DFT results

orthorhombic TiO2 (Pbcn, orthorhombic), fixed GeO2 cell / rigid-ion Morse (force field) / bulk modulus 356 GPa [expt.: unstrained TiO2 (Pbcn): bulk modulus = 206 GPa (quasi-hydrostatic compression in a laser-heated diamond anvil cell)]
B2 TiOs (Pm-3m) / rSCAN / density of states within about 0.2 eV of the Fermi level 0.165 states/eV per atom / mean Fermi velocity 7.690 10⁵ m/s
orthorhombic AgCo2Sn (Pmm2, orthorhombic) / MACE-MPA-0 (machine-learned potential) / shear modulus (Hill average) 32.64 GPa / Young's modulus (Hill average) 88.10 GPa / Poisson's ratio (Hill average) 0.350 / longitudinal speed of sound in a polycrystal 3.855 km/s / transverse speed of sound in a polycrystal 1.853 km/s / elastic Debye temperature 251.3 K
monoclinic MnFe5 (P2/m, monoclinic), +0.5% (010) biaxial strain / DFT-PBEsol / density of states within about 0.2 eV of the Fermi level 1.040 states/eV per atom / spin polarisation near the Fermi level 45.94 % / largest spin moment on one atom 2.225 μB / energy relative to the unstrained cell 0.692 meV/atom / mean in-plane stress, positive in tension 2.089 GPa
monoclinic ordered Ta1.5Nb1.5Br8 (Cm, monoclinic), biaxially strained by +1% in the (001) plane, cell otherwise fixed / PBE+D3(BJ) / mean distance to the nearest neighbour 2.622 Å / shortest distance from Nb to its first shell of neighbours 2.569 Å / longest distance from Nb to its first shell of neighbours 2.869 Å
HfNb3 (P2/m) / MACE-MPA-0 (machine-learned potential) / bulk modulus 144 GPa
cubic LiMo2O4 (Fd-3m, cubic) / MACE-MPA-0 (machine-learned potential) / volume 13 Å³ per atom
orthorhombic CaSrTi2O6 (Pmm2, orthorhombic) / r²SCAN+rVV10 / calculated band gap 2.5 eV
rhombohedral AgCu2Al2 (R3m, rhombohedral) / SevenNet-l3i5 (machine-learned potential) / elastic constant C44 33.16 GPa / Poisson's ratio (Hill average) 0.367 / longitudinal speed of sound in a polycrystal 4.910 km/s / transverse speed of sound in a polycrystal 2.251 km/s / elastic Debye temperature 309.4 K
monoclinic Pb2AsPS6 (C2/m, monoclinic) / PET-MAD-S 1.6 (machine-learned potential) / lowest optical phonon at the zone centre (negative if imaginary) -220.4 cm⁻¹
monoclinic GeSi2O6 (C2, monoclinic), +0.5% (001) biaxial strain / DFT-PBEsol / mean electron mass 0.52 electron masses
tetragonal MnFe3PdNi3 (P4mm, tetragonal), uniaxially strained by -1% along [110] / DFT-PBE / mean transverse strain 0.376 %
CsI (Fm-3m), +1.5% biaxial strain in the (001) plane / DFT-r2SCAN (remark: without LO-TO splitting) / top optical phonon 65 cm⁻¹ [expt.: unstrained CsI (Pm-3m): highest zone-centre phonon = 63.71 cm⁻¹ (measured phonon dispersion)]
Co3NiSi8 (R-3m), -1% biaxial strain in the (10-10) plane / DFT-PBE / density of states within about 0.4 eV of the Fermi level 0.272 states/eV per atom / energy relative to the unstrained cell 2.381 meV/atom / mean in-plane stress, positive in tension -2.951 GPa
InLiO (P4/mmm), at 2.5 GPa / DFT (LDA) / lowest optical phonon at the zone centre (negative if imaginary) 77.22 cm⁻¹
tetragonal Ba2TiPbO6 (P4/mmm, tetragonal) / DFT-PBE / volume 15 Å³ per atom
tetragonal Pb2TiZrO6 (P4/mmm, tetragonal) / MACE-MPA-0 (machine-learned potential) / volume 14 Å³ per atom
CsCl-type PdLi (Pm-3m, cubic) / DFT-PBEsol / density of states within about 0.2 eV of the Fermi level 0.355 states/eV per atom / mean Fermi velocity 7.347 10⁵ m/s
orthorhombic CoPbH3 (Cmcm, orthorhombic) / DFT (LDA) (remark: doubtful: it includes the strain energy of another functional's geometry) / energy of formation 0.1 eV per atom
tetragonal ordered Zr0.5Ti0.5N (P4/mmm, tetragonal), uniaxially strained by +3% along [001] / DFT-r2SCAN / calculated band gap 0.0 eV
Janus SnSSe (P3m1, trigonal) / rVV10 / density 5.029 g/cm³ / mean distance to the nearest neighbour 2.691 Å / lattice constant a 3.837 Å / lattice constant c 5.950 Å / mean distance from the Sn site to its 6 nearest neighbours 2.705 Å
Ta2NbN3 (P-62m), at 4 GPa / DFT-PBEsol / density of states at the Fermi level 0.123 states/eV per atom
LuPb2SbO6 (P4/mmm) / CHGNet 0.3.0 (machine-learned potential) / volume 15 Å³ per atom
monoclinic RuRh (C2, monoclinic) / DFT-r2SCAN / lattice constant a 8.125 Å / lattice constant b 4.690 Å / lattice constant c 5.071 Å / density 12.41 g/cm³ / mean distance to the nearest neighbour 2.648 Å / β of the conventional cell 122.1 °